| Crystal | Space group | System | Theory | Remark | Result | lab value |
|---|---|---|---|---|---|---|
| As2Ga5N2Sb | R3m | Si at the As position (site 1 of 2), 1 out of 8 | r2SCAN | doubtful | total magnetization of the cell 0.374 Bohr magnetons; largest local magnetic moment (spin contribution) 0.029 Bohr magnetons | - |
| CaFeOSe | P21 | neutral Se vacancy, 32-atom cell | HISS | - | computed widest band gap in the vicinity of the Fermi level 2.287 eV; computed ε(lowest unoccupied) − ε(highest occupied) 2.287 eV; total magnetization of the cell 0.000 Bohr magnetons; largest local magnetic moment (spin contribution) 3.402 Bohr magnetons | undoped CaFeOSe (orthorhombic layered, corner-shared FeSe2O2 tetrahedra, Pnma): band gap = 1.83 eV (single crystal, 300 K, single-crystal optical absorption) |
| YScTe4 (yttrium scandium telluride) | C2/c | - | r2SCAN | - | density ρ 5.996 g/cm3; mean NN distance 2.942 Å; length of lattice vector a 7.057 Å; lattice constant b 14.29 Å; cell parameter along the c axis 7.524 Å; ∠(a, c) of the conventional cell 109.8 degrees | - |
| Sc3O (scandium oxide) | P6322 | neutral C interstitial, 24-atom host supercell, O-rich regime | HSE06 | doubtful: it includes the strain energy of another functional's geometry | energy of formation -1.23 eV | - |